Within MACE-MPA-0+D3(BJ) (machine-learned potential), monoclinic ScGaO<sub>3</sub> [C2/m] is found to have an atomic volume of 11.9 Å3/atom. Within MACE-MPA-0 (machine-learned potential), trigonal BaSr<sub>2</sub>Ti<sub>3</sub>O<sub>9</sub> [P3m1] is found to have an atomic volume of 12.7 Å3/atom. Within PET-OMat-S (machine-learned potential), orthorhombic LiSnSb [Cmc2<sub>1</sub>] is found to have an atomic volume of 26.2 Å3/atom. tetragonal SnPb<sub>5</sub>O<sub>8</sub> [P4<sub>2</sub>2<sub>1</sub>2] was studied in MACE-MPA-0 (machine-learned potential), where its atomic volume equals 19.1 Å3/atom. Within EAM (force field), α′-CoFe is found to have an atomic volume of 11.4 Å3/atom. In experiments on it, the volume is 11.66 Å³/atom (diffraction). orthorhombic Sr<sub>2</sub>OI<sub>2</sub> [Ibam] was studied in PBE+D3, where its atomic volume equals 31.0 Å3/atom. As measured, it has a volume of 31.09 Å³/atom (173 K, diffraction). Within r²SCAN, monoclinic ordered Hf<sub>0.5</sub>Zr<sub>0.5</sub>O<sub>2</sub> [Pc] is found to have an atomic volume of 11.2 Å3/atom. monoclinic magnesium metasilicate [C2/m] was studied in rigid-ion Morse (force field), where its atomic volume equals 9.5 Å3/atom. As measured, MgSiO3 (Pbca) has a volume of 10.43 Å³/atom (diffraction). monoclinic ordered Hf<sub>0.5</sub>Ti<sub>0.5</sub>Ge [P2<sub>1</sub>/m] was studied in PBEsol, where its atomic volume equals 16.8 Å3/atom. tetragonal AgTe<sub>2</sub>Se [I4/mmm] was studied in PBEsol, where its atomic volume equals 24.7 Å3/atom. Within r²SCAN, trigonal Al<sub>6</sub>As<sub>2</sub>PSb<sub>3</sub> [P31m] is found to have an atomic volume of 25.6 Å3/atom. monoclinic BeZnO<sub>2</sub> [Cm] was studied in MACE-MPA-0 (machine-learned potential), where its atomic volume equals 9.4 Å3/atom. NaLiTa2O6 [R3] was studied in PBEsol, where its atomic volume equals 11.3 Å3/atom. Within AM05, monoclinic CdZnV<sub>2</sub>O<sub>7</sub> [C2] is found to have an atomic volume of 13.1 Å3/atom. tetragonal ordered Hf<sub>0.5</sub>Ti<sub>0.5</sub>SiO<sub>4</sub> [I-4m2] was studied in MACE-MPA-0 (machine-learned potential), where its atomic volume equals 10.5 Å3/atom. TaNb3O8 [Cmmm] was studied in MACE-MPA-0 (machine-learned potential), where its atomic volume equals 12.2 Å3/atom. Within PBE, PdBiSb [P-1] is found to have an atomic volume of 24.9 Å3/atom. monoclinic yttrium orthotantalate [P2<sub>1</sub>] was studied in PBEsol, where its atomic volume equals 11.7 Å3/atom. Experiment gives YTaO4 (P2/c) a volume of 12.21 Å³/atom (diffraction). orthorhombic TiNbSi<sub>4</sub> [Amm2] was studied in PET-OMat-S (machine-learned potential), where its atomic volume equals 14.7 Å3/atom. monoclinic W<sub>2</sub>MoPtTe<sub>8</sub> [Pm] was studied in r2SCAN+D3(BJ), where its atomic volume equals 25.9 Å3/atom. Within PBEsol, thortveitite-type cadmium pyrovanadate is found to have an atomic volume of 14.0 Å3/atom. Experimentally, Cd2V2O7 (P-1) has a volume of 12.79 Å³/atom (296 K, diffraction). Within MACE-MPA-0 (machine-learned potential), anatase-type zirconium oxide [I4<sub>1</sub>/amd] is found to have an atomic volume of 15.0 Å3/atom. When ZrO2 (P21/c) is measured, the volume is 11.73 Å³/atom (298 K, diffraction). Within Stillinger-Weber (force field), Cd6Se5S [P31m] is found to have an atomic volume of 27.2 Å3/atom. Within SevenNet-l3i5 (machine-learned potential), wurtzite InSb [P63mc] is found to have an atomic volume of 36.6 Å3/atom. Measurements on InSb (F-43m) find a volume of 33.85 Å³/atom (diffraction). Within PBEsol, In2AlAs2Sb [Imm2] is found to have an atomic volume of 28.4 Å3/atom. Within PBE, trigonal ordered Mg<sub>0.5</sub>Zn<sub>0.5</sub>O [P3m1] is found to have an atomic volume of 12.3 Å3/atom. Within PBEsol, Ag3Pb3AuSb [Pmm2] is found to have an atomic volume of 23.8 Å3/atom. Within PBE, zinc-blende indium(III) arsenide [F-43m] is found to have an atomic volume of 29.7 Å3/atom. As measured, InAs (F-43m) has a volume of 27.79 Å³/atom (diffraction). Within PBE, trigonal MgCd<sub>2</sub>Te<sub>3</sub> [P3m1] is found to have an atomic volume of 35.6 Å3/atom. alpha-tantalum metal was studied in rev-vdW-DF2, where its atomic volume equals 18.0 Å3/atom. As measured, it has a volume of 18.06 Å³/atom (diffraction). hexagonal hafnium monosilicide [P6<sub>3</sub>/mmc] was studied in PBE, where its atomic volume equals 20.2 Å3/atom. Experiment gives HfSi (Pnma) a volume of 16.97 Å³/atom (diffraction). Within PBE, rhombohedral boron subphosphide [R-3m] is found to have an atomic volume of 8.8 Å3/atom.